Calculated properties

## ordered Ga0.8Al0.2As (I-4), -2.4% biaxial (001) strain at constant perpendicular cell length
DFT (PBEsol) results
electron effective mass m*: 0.06 m0

## Cr2O4Zn (I41/amd)
DFT (PBEsol) results
electron effective mass m*: 0.91 m0

## Cs2SnPbCl6 (P4/mmm), -2% biaxial strain in the (001) plane
hybrid DFT (HSE06) results
theoretical lowest direct band-gap energy E_dir: 1.440 eV

## ordered Mg0.5Cd0.5PbO2 (Pm)
MACE-MPA-0 (machine-learned potential) results
bulk modulus B: 28 GPa

## Pd (Fm-3m)
DFT (PBE) results
atomic volume: 15.3 A^3/atom
lab value: volume = 14.75 Å³/atom (diffraction)

## HfPtSi (F-43m)
DFT (PBE) results
atomic volume: 19.0 A^3/atom
lab value: HfPtSi (Pnma): volume = 15.91 Å³/atom (diffraction)

## In2PTe (Imma), 4 GPa
r2SCAN+D3(BJ) results
density of electronic states g(E) within roughly 0.2 eV on either side of the Fermi level: 0.176 states/eV per atom

## In3O6Sc (P-3m1)
DFT (PBEsol) results
lattice constant a: 3.494 Å
lattice constant c: 12.33 Å
density ρ: 6.181 g/cm³
average nearest-neighbor distance: 2.111 Å